First-principles data

Experiment gives Cs3Bi2Br9 (P-3m1) an optical gap of 2.62 eV (powder, absorption edge). HSE06 hybrid DFT predicts that Cs3Bi2Br9 (P-3m1) has a calculated Eg of 3.30 eV.

MACE-MPA-0 (machine-learned potential) gives SnSi (F-43m) a bulk elastic modulus of 70 GPa.

r2SCAN meta-GGA gives an Al substitutional on Si (AlSi) in willemite-II trisilicon tetranitride (site fraction 1/12) a lattice constant a of 6.474 Å, a doped-site bond distance d_avg, averaged over the 4 nearest neighbours of 1.855 Å and a volumetric strain based on volume per atom of 1.526 %.

DFT (PBE) predicts that triclinic Fe4Pt4NiPd3 (#1) has an average distance d_avg from Pd to the 12 nearest atoms of 2.731 Å.

DFT-LDA predicts that the (11-20) surface of CuPt-ordered Ga2PAs (R3m) (6.0 Å film) has an ionisation energy of 5.31 eV.

rev-vdW-DF2 predicts that a neutral S-on-Hf antisite in HfSnS4 (P-3m1) (24-atom cell, from the pure elements) has a formation energy of 6.32 eV.

DFT (PBE) predicts that rock-salt tin monocarbide(0 0 1) surface (slab thickness = 4.7 Å) (remark: doubtful: it includes the strain energy of another functional's geometry) has a specific surface energy of 0.61 J/m2.

PBEsol+U predicts that VS2O8 (R3) (remark: doubtful) has a calculated largest spacing between adjacent energy levels near the Fermi level of 0.733 eV.

DFT (PBE) predicts that tetragonal lithium indate(0 0 1) surface (slab thickness = 4.8 Å) has a specific surface energy of 0.74 J/m2.

DFT-LDA predicts that the (110) surface of RuCoAl2 (P4/mmm) (4.1 Å film) has a work function of 4.96 eV.

As measured, bulk Sb2SeTe2 (alloy, R-3m) has a band gap of 0.42 eV (98 K, FTIR). PBE0@PBE predicts that a sheet of rhombohedral Sb2SeTe2 (#160) (2-layer stack) has a calculated Eg of 1.05 eV.

DFT (PBEsol) predicts that monoclinic InGa2Al3P2N4 (#8) has a theoretical density of 4.369 g cm⁻³, an average nearest-neighbour interatomic distance of 2.021 Å, a lattice constant a of 17.80 Å, a lattice parameter b of 3.444 Å, a unit-cell edge length c of 5.918 Å and a cell angle beta (conventional cell) of 108.2 °.

HSE06 hybrid DFT predicts that zinc-blende Sn0.5Ge0.5(1 1 0) surface (H-terminated 4.3 Å slab) has an electron affinity of 3.02 eV.

DFT-LDA predicts that rhombohedral Hg3Zn2Se2Te3(11-20) surface (#160) (slab thickness = 8.9 Å) has a calculated smallest direct gap of 1.104 eV.

PW91 predicts that tetragonal Ti2CN(1 1 0) surface (#123) (slab thickness = 8.6 Å) (remark: doubtful: it includes the strain energy of another functional's geometry) has a specific surface energy of 1.46 J/m2.

DFT (PBE) predicts that tetragonal BeCdSn2P4(1 0 0) surface (#82) (slab thickness = 14.2 Å) has an electron affinity of 4.59 eV.

DFT (PBEsol) predicts that Li2VMoO4 (C2/m) has a lowest Γ-point phonon frequency excluding acoustic modes (imaginary reported as negative) of -492.1 cm-1.

r²SCAN+D4 gives trigonal ordered In0.5Al0.5Sb(11-20) surface (#156) (slab thickness = 8.9 Å) an ionisation energy of 5.11 eV.

DFT (PBE) predicts that a Pb substitutional on Al (PbAl) in rhombohedral Ti2NbRu4Al (#166) (site fraction 1/4) has an electronic DOS in a window of about ±0.4 eV centered on the Fermi energy of 0.272 states/eV per atom.

DFT (PBEsol) predicts that diamond cubic elemental silicon(1 1 1) surface (#227) (H-terminated 6.3 Å slab) has an electron affinity of 3.57 eV.

DFT (PBE) predicts that an Al substitutional on Si (AlSi) (site 1 of 4) in tetragonal Ca3LaSi8 (#115) (12.5% Al doping) has a lattice constant a of 4.317 Å, a unit-cell edge length c of 13.75 Å, a doped-site bond distance d_avg, averaged over the 3 nearest neighbours of 2.446 Å and a volumetric strain based on volume per atom of 0.762 %.

DFT-LDA gives the (100) surface of IrNiGe2 (Pmn21) (7.3 Å film) a work function of 4.95 eV.

PET-MAD-S 1.6 (machine-learned potential) predicts that rhombohedral ZrSn3GeC3 (#160) has an atomic volume of 18.9 Å^3/atom.

PBE+D3(BJ) predicts that trigonal GeSi2C2Sn (#156) has an electronic DOS in a window of about ±0.4 eV centered on the Fermi energy of 0.126 states/eV per atom.